formula; case; theory; lattice constant a [Å]; lattice constant b [Å]; lattice constant c [Å]; density [g/cm³]; mean distance to the nearest neighbour [Å]; shortest distance from O to its first shell of neighbours [Å]; lab value
α-zinc pyrovanadate; +2% biaxial strain in the (001) plane; r²SCAN; 7.616; 8.429; 9.991; 3.863; 1.744; 1.661; Zn2V2O7 (C2/c): a = 7.434, b = 8.325, c = 10.095 Å (powder X-ray diffraction, on the paper's own axes)